Q: What does r²SCAN+rVV10 give for MgNiAl<sub>6</sub>V<sub>6</sub>O<sub>24</sub>(AsO<sub>4</sub>)<sub>2</sub> (R3)?
A: The volume is 12 Å³ per atom.

Q: What does r²SCAN+rVV10 give for Mg2SnSiN4 (Pc)?
A: The volume is 12 Å³ per atom.

Q: What does r²SCAN give for TmPt9Sn2 (P-3m1)?
A: The volume is 16 Å³ per atom.

Q: What does HSE give for trilithium tantalate (P2/c)?
A: The volume is 9 Å³ per atom.
In experiments on it, the volume is 9.40 Å³/atom (diffraction).

Q: What does r²SCAN give for Ti<sub>2</sub>RuIr<sub>2</sub>Si<sub>2</sub> (I-42d)?
A: The volume is 15 Å³ per atom.

Q: What does HSE give for enargite Cu<sub>3</sub>AsS<sub>4</sub>?
A: The volume is 18 Å³ per atom.
Experimentally, Cu3AsS4 (Pmn21) has a volume of 18.27 Å³/atom (diffraction).

Task: estimate the r²SCAN result for LaLu<sub>2</sub>O<sub>3</sub>N (Pnma).
Answer: volume 14 Å³ per atom

Q: What does r²SCAN+rVV10 give for Rb<sub>2</sub>LuHfO<sub>3</sub>N (Pnma)?
A: The volume is 16 Å³ per atom.

Task: estimate the r²SCAN result for Pr<sub>7</sub>Ni<sub>3</sub> (P6<sub>3</sub>mc).
Answer: volume 28 Å³ per atom

Q: What does HSE give for ordered In<sub>0.5</sub>Al<sub>0.5</sub>N (Pna2<sub>1</sub>)?
A: The volume is 13 Å³ per atom.

Q: What does r²SCAN give for PbSi<sub>31</sub> (I-43m)?
A: The volume is 21 Å³ per atom.

Task: estimate the r²SCAN+U result for 1T-MnO2 (P-3m1).
Answer: volume 11 Å³ per atom
Measurements on MnO2 (P42/mnm) find a volume of 9.24 Å³/atom (diffraction).

Task: estimate the r²SCAN result for CuVMo<sub>3</sub>S<sub>8</sub> (Pnnm).
Answer: volume 18 Å³ per atom

Task: estimate the r²SCAN result for Sc2TaRe3 (R-3m).
Answer: volume 18 Å³ per atom

Task: estimate the r²SCAN result for Y<sub>2</sub>TaO<sub>4</sub>(PO<sub>4</sub>) (I-4m2).
Answer: volume 13 Å³ per atom

Q: What does r²SCAN give for BaAg<sub>2</sub>SiSe<sub>3</sub>S (Cm)?
A: The volume is 25 Å³ per atom.

Task: estimate the r²SCAN result for Sm<sub>2</sub>Th<sub>2</sub>UO<sub>10</sub> (R-3m).
Answer: volume 14 Å³ per atom

Q: What does r²SCAN give for SrZnAsH (P4/nmm)?
A: The volume is 19 Å³ per atom.

Q: What does r²SCAN+D4 give for Li<sub>2</sub>BiAsS<sub>4</sub> (P2<sub>1</sub>)?
A: The volume is 22 Å³ per atom.

Task: estimate the r²SCAN result for Ba2Zn(BO3)2 (C2/m).
Answer: volume 13 Å³ per atom
In experiments on Ba2Zn(BO3)2 (Pca21), the volume is 15.12 Å³/atom (diffraction).

Q: What does r²SCAN give for Ba8Zn9Al2Si35 (R3)?
A: The volume is 21 Å³ per atom.

Task: estimate the r²SCAN result for YBiMg2O6 (R3).
Answer: volume 12 Å³ per atom

Task: estimate the r²SCAN result for C8CsO2P4Se6Ta16 (P-6m2, #187).
Answer: volume 18 Å³ per atom

Task: estimate the r²SCAN+rVV10 result for ordered Mg<sub>0.5</sub>Cd<sub>0.5</sub>Te<sub>0.25</sub>Se<sub>0.75</sub> (C2).
Answer: volume 29 Å³ per atom

Q: What does r²SCAN give for NbNi<sub>5</sub> (F-43m)?
A: The volume is 12 Å³ per atom.

Q: What does r²SCAN+rVV10 give for ordered Sn<sub>0.75</sub>Si<sub>0.25</sub>Se (Pmc2<sub>1</sub>)?
A: The volume is 26 Å³ per atom.

Task: estimate the r²SCAN+rVV10 result for GdW<sub>3</sub>(N<sub>3</sub>)<sub>24</sub> (P3).
Answer: volume 15 Å³ per atom

Task: estimate the r²SCAN+U+rVV10 result for NiMo<sub>2</sub>O<sub>7</sub> (P2/c).
Answer: volume 11 Å³ per atom

Task: estimate the r²SCAN+rVV10 result for InTh<sub>3</sub>Te<sub>2</sub> (Cmcm).
Answer: volume 31 Å³ per atom

Q: What does r²SCAN+U give for Li<sub>4</sub>Mn<sub>2</sub>TiSnO<sub>8</sub> (P222<sub>1</sub>)?
A: The volume is 10 Å³ per atom.

Q: What does r²SCAN give for ordered Ba<sub>0.5</sub>Sr<sub>0.5</sub>ScRh<sub>2</sub> (P4/mmm)?
A: The volume is 20 Å³ per atom.

Task: estimate the r²SCAN+rVV10 result for Pb<sub>6</sub>Y<sub>2</sub>HfSn<sub>2</sub>Te<sub>13</sub> (P-1).
Answer: volume 34 Å³ per atom